Simulation summary

formula & symmetry & system & theory & remark & result & lab value \\
\hline
GeSi$_2$C$_3$ & P6$_3$mc & - & PBEsol & - & volume 10.8 Å³ per atom & - \\
Nb$_2$CGe MAX phase & - & - & r2SCAN & without LO-TO splitting & highest zone-center phonon frequency 600 cm⁻¹ & - \\
rock salt ScN & Fm$\bar{3}$m & - & MACE-MPA-0 (machine-learned potential) & without LO-TO splitting & highest zone-center phonon frequency 288 cm⁻¹ & ScN (Fm-3m): highest zone-centre phonon = 340.7 cm⁻¹ (film, spectroscopic ellipsometry) \\
In2SeS & P-3m1 & - & LDA & - & bulk modulus 32 GPa & - \\
BaFePO$_5$ & C2 & - & PBE+U & - & largest spin moment on one atom 4.160 μB & - \\
Pd$_4$GeSi$_3$ & Cmc2$_1$ & - & r2SCAN & doubtful: it includes the strain energy of another functional's geometry & formation energy -0.48 eV per atom & - \\
ScGa3Al2N6 & Cm & - & PBE & - & density 4.584 g/cm³; mean distance to the nearest neighbour 1.939 Å; lattice constant a 11.80 Å; lattice constant b 3.235 Å; lattice constant c 7.681 Å; β of the conventional cell 104.3 ° & - \\
Ag2NiSn & F-43m & -1.5% uniaxial strain along [001] & PBE & - & volume 17.1 Å³ per atom & - \\
NbTaV2Si4 & Pmmm & at 4 GPa & PBE & - & density of states within about 0.2 eV of the Fermi level 0.580 states/eV per atom & - \\
Li$_3$Cd$_2$VO$_6$ & C2/m & - & PBE+U & - & lattice constant a 5.460 Å; lattice constant b 9.906 Å; lattice constant c 5.180 Å; β of the conventional cell 108.5 ° & - \\
α-NaS & - & -3% uniaxial strain along [1-100] & PET-MAD-S 1.6 (machine-learned potential) & - & energy relative to the unstrained cell 2.597 meV/atom; uniaxial stress, positive in tension -1.277 GPa & - \\
Pb2LaNbO6 & C2/m & +0.5% biaxial strain in the (010) plane & PBE & - & volume 16.0 Å³ per atom & - \\
Al4P3As & Amm2 & -3.6% biaxial strain in the (001) plane & GFN1-xTB (tight binding) & - & volume 20.6 Å³ per atom & - \\
Tl$_2$Ga$_2$Se$_3$Te & P3m1 & - & PBE+D3(BJ) & - & volume 28.6 Å³ per atom & - \\
Be$_2$AlN$_2$Cl & P$\bar{6}$m2 & - & PBE & - & static dielectric constant 21.0 & - \\
LaYCo$_4$P$_4$ & C2/m & -1% biaxial strain in the (001) plane & PBE & - & volume 14.5 Å³ per atom & - \\
Mo$_4$Se$_5$Te$_3$ & Pm & - & MS2 & doubtful: it includes the strain energy of another functional's geometry & formation energy -0.53 eV per atom & - \\
HfZrS$_4$ & P2$_1$/m & - & PBEsol & - & density 5.642 g/cm³; mean distance to the nearest neighbour 2.548 Å; lattice constant a 6.511 Å; lattice constant b 3.762 Å; lattice constant c 10.06 Å; β of the conventional cell 108.1 ° & - \\
Ni$_2$CuSn & Amm2 & at 1.5 GPa & r2SCAN & - & density of states within about 0.2 eV of the Fermi level 0.571 states/eV per atom & - \\
SnSiGe$_2$ & R$\bar{3}$m & +0.75% biaxial strain in the (0001) plane & GFN1-xTB (tight binding) & - & volume 25.9 Å³ per atom & - \\
CaHf$_2$O$_5$ & Cmcm & +1.5% biaxial strain in the (001) plane & LDA & - & energy relative to the unstrained cell 5.916 meV/atom; mean in-plane stress, positive in tension 4.717 GPa & - \\
Cs$_3$YbF$_6$ & Fm$\bar{3}$m & - & PBE & - & volume 25.1 Å³ per atom & - \\
orthorhombic tridymite (SiO$_2$) & C222$_1$ & -0.75% biaxial strain in the (001) plane & PBEsol & - & longest distance from Si to its first shell of neighbours 1.622 Å; strain normal to the (001) plane 0.023 % & - \\
SnGeSi2O8 & Pm & -2% biaxial strain in the (010) plane & GW (G₀W₀@PBE) & - & computed smallest direct gap 4.409 eV & - \\
Sr$_2$TiMnTe$_6$ & P$\bar{3}$m1 & - & RPBE & - & density of states within about 0.2 eV of the Fermi level 0.571 states/eV per atom; spin polarisation near the Fermi level 14.88 %; largest spin moment on one atom 3.092 μB & - \\
Ga$_4$SbAs$_3$ & P$\bar{4}$3m & on the lattice of In4SbAs3 & GFN1-xTB (tight binding) & - & shear modulus (Hill average) 19.19 GPa; Young's modulus (Hill average) 45.73 GPa; elastic constant C11 46.05 GPa; elastic constant C12 14.03 GPa; elastic constant C44 21.66 GPa; Poisson's ratio (Hill average) 0.192 & - \\
1T-HfS$_2$ & P$\bar{3}$m1 & - & LDA & - & bulk modulus 50 GPa & bulk modulus = 31.9 GPa \\
Ca$_3$Co$_{13}$B$_2$ & P6/mmm & - & PBE & - & volume 13.0 Å³ per atom & - \\
WS2 & - & sheet & PBEsol & - & lowest optical phonon at the zone centre (negative if imaginary) 295.2 cm⁻¹ & - \\
Ni$_4$Hg$_3$Sn$_3$ & P2/m & - & PET-OMat-S (machine-learned potential) & - & lowest optical phonon at the zone centre (negative if imaginary) 45.43 cm⁻¹ & - \\
Rb$_2$MgZnF$_6$ & P4/mmm & +1.5% biaxial strain in the (001) plane, other dimensions held & PBEsol & - & mean electron effective mass 0.52 electron masses & - \\
Na$_3$BN$_2$ & P2$_1$/c & +1.6% biaxial strain in the (100) plane & revTPSS & - & hole mass (harmonic mean over directions) 3.676 m_e & - \\